Simulation summary

* Ni₄La₂Sb₃As in #115: DFT (r2SCAN) volume 20 Å³ per atom
* IrCuIn2 in Amm2: DFT (r2SCAN) volume 17 Å³ per atom
* K₂NiNp₃O₁₂ (potassium nickel neptunium oxide) in #12: DFT (r2SCAN) volume 17 Å³ per atom
* dibarium pyrophosphate (Ba₂P₂O₇) in #38: DFT (r2SCAN) volume 16 Å³ per atom [measured: Ba2P2O7 (Pnma): volume 16.36 Å³/atom (296 K, diffraction)]